DFT results

Li4Ag4SeS3 [Cm, monoclinic] / r²SCAN / hole mass (harmonic mean over directions) 0.399 m_e / highest zone-centre vibration of the computed cell 413.1 cm⁻¹ / energy of mixing from LiAgS and LiAgSe in the Pmn21 structure 1.822 meV/atom
VCuAl2 [P4/mmm, tetragonal], on the lattice of VPtAl2 / r²SCAN / resistivity times mean free path, ρλ (in the basal plane) 18.87 10⁻¹⁶ Ω m² / resistivity times mean free path, ρλ (along c) 14.87 10⁻¹⁶ Ω m²
GaAl3As3Bi [R3m, rhombohedral] / r²SCAN / lowest optical phonon at the zone centre (negative if imaginary) 68.48 cm⁻¹ / mean lattice thermal conductivity at 300 K 25.71 W/(m K) / lattice thermal conductivity across the c axis at 300 K 25.05 W/(m K) / lattice thermal conductivity along the c axis at 300 K 27.03 W/(m K) / mean lattice thermal conductivity at 300 K with a single isotope of each element 25.86 W/(m K)
ZnTe / CHGNet 0.3.0+D3(BJ) (machine-learned potential) / volume 28.3 Å³ per atom; vs measured: volume = 28.08 Å³/atom (diffraction)
Gd3ScO [Pm-3m, cubic], -1.2% biaxial strain in the (001) plane / GGA-PBEsol (remark: not the ground state) / calculated band gap 0.00 eV
CsAcF4 [P4/mmm], +1% uniaxial strain along [001] / HSEsol / calculated smallest direct gap 8.152 eV
Ba3Ca3Sr2Ta4O18 [P-6] / GGA-PBEsol (remark: doubtful: the cell and its end members may not have kept one structure) / energy of mixing from Ba3SrTa2O9 and Ca3SrTa2O9 in the P63/m structure 28.60 meV/atom
CaAg2Ge2 [Fmmm, orthorhombic] / r²SCAN / volume 20.4 Å³ per atom; vs measured: CaAg2Ge2 (I4/mmm): volume = 20.49 Å³/atom (diffraction)
CsKFeGeTe4 [I222] / PBE0-1/3 / calculated band gap 2.50 eV
Cd3Zn3S5Se [P3m1, trigonal] / PET-OMAD-S (machine-learned potential) / volume 22.4 Å³ per atom
InSe [C2/m, monoclinic], +0.75% biaxial strain in the (100) plane / optB88-vdW (remark: doubtful: it relaxed to a cell whose proportions differ from the given one's by over 8%) / volume 27.8 Å³ per atom
fluorite ThO2, -1.5% uniaxial strain along [111] / r²SCAN / volume 14.6 Å³ per atom; vs measured: unstrained ThO2 (Fm-3m): volume = 14.63 Å³/atom (diffraction)
Ru3Pt2Ni [P4/mmm, tetragonal], -0.75% biaxial strain in the (100) plane / mBEEF / volume 13.1 Å³ per atom
BaPd2Ge [R-3m] / GGA-PBEsol / density of states within about 0.2 eV of the Fermi level 0.599 states/eV per atom / shear modulus (Hill average) 22.32 GPa / Young's modulus (Hill average) 60.28 GPa / elastic constant C11 125.5 GPa / elastic constant C12 63.82 GPa / elastic constant C13 36.95 GPa
InAlBSb3 [Cm, monoclinic] / r²SCAN / density 5.314 g/cm³ / mean distance to the nearest neighbour 2.457 Å / lattice constant a 14.07 Å / lattice constant b 4.184 Å / lattice constant c 6.095 Å / β of the conventional cell 115.6 °
NaAgF6 [R-3, rhombohedral] / GGA-PBEsol / lowest optical phonon at the zone centre (negative if imaginary) 76.15 cm⁻¹ / mean electronic relative permittivity 2.748 / long-wavelength refractive index (mean over directions) 1.658
MoPdNi2Ge2 [P4mm, tetragonal], -1.5% uniaxial strain along [001], other dimensions held / SevenNet-l3i5 (machine-learned potential) (remark: without LO-TO splitting) / highest zone-center phonon 290 cm⁻¹
ordered SrSe0.5Te0.5 [P4/mmm, tetragonal] / PET-MAD-S 1.6 (machine-learned potential) / formation energy -2.20 eV per atom
ordered In0.6Ga0.4Sb [R3m, rhombohedral] / GGA-PBEsol / elastic constant C33 88.04 GPa / elastic constant C44 21.00 GPa / Poisson's ratio (Hill average) 0.283 / Vickers hardness (empirical estimate) 3.489 GPa / longitudinal speed of sound in a polycrystal 3.678 km/s / transverse speed of sound in a polycrystal 2.025 km/s
CsRbLi2TiSe4 [P2, monoclinic] / GGA-PBEsol / lowest optical phonon at the zone centre (negative if imaginary) 22.41 cm⁻¹ / mean electronic relative permittivity 4.408 / long-wavelength refractive index (mean over directions) 2.100
CuInTe2 [I-42d, tetragonal] / r²SCAN / lattice constant a 6.233 Å / lattice constant c 12.49 Å / density 5.937 g/cm³ / mean distance to the nearest neighbour 2.645 Å; vs measured: a = 6.179, c = 12.36 Å, density = 6.02 g/cm³ (298 K)
FeIr2Rh [I-4m2] / DFT-LDA (remark: doubtful) / formation energy -0.05 eV per atom
V6CO2 [P-31m, trigonal] / MACE-MPA-0 (machine-learned potential) (remark: without LO-TO splitting) / highest zone-center phonon 489 cm⁻¹
LaBiAl2O6 [Imm2, orthorhombic] / GGA-PBEsol / bulk modulus 183 GPa
hexagonal Mn3Ge [P63/mmc] / HSE / magnetic moment 3.17 μB per atom; vs measured: Mn3Ge (D0_22, I4/mmm): saturation moment per atom = 0.23 μB (298 K, composition Mn3.4Ge)
TiCoGe2Si2 [R3m, rhombohedral] / SCAN+rVV10 / density of states within about 0.2 eV of the Fermi level 0.312 states/eV per atom
Sr2PbS3 [P-3m1] / PET-OMat-S (machine-learned potential) / shear modulus (Hill average) 30.47 GPa / Young's modulus (Hill average) 75.62 GPa / elastic constant C11 85.28 GPa / elastic constant C12 25.06 GPa / elastic constant C13 34.01 GPa / elastic constant C33 81.08 GPa
PtRh2Cd [Cmmm, orthorhombic] / GGA-PBEsol / transverse speed of sound in a polycrystal 2.471 km/s / elastic Debye temperature 334.6 K
TlTaF6 [Fm-3m] / GGA-PBEsol / bulk modulus 16 GPa
CaMgPH [R-3m], +2% biaxial strain in the (11-20) plane, other dimensions held / HSE / calculated smallest direct gap 3.108 eV / energy relative to the unstrained cell 5.519 meV/atom / mean in-plane stress, positive in tension 2.285 GPa
IrB2 [P6_3/mmc, hexagonal] / r²SCAN / volume 9.5 Å³ per atom
ordered Ga0.5Al0.5Te [P-6m2, hexagonal] / vdW-DF2 / hole mass (harmonic mean over directions) 0.166 m_e / shear modulus (Hill average) 11.52 GPa / Young's modulus (Hill average) 28.92 GPa / elastic constant C11 57.74 GPa / elastic constant C12 14.95 GPa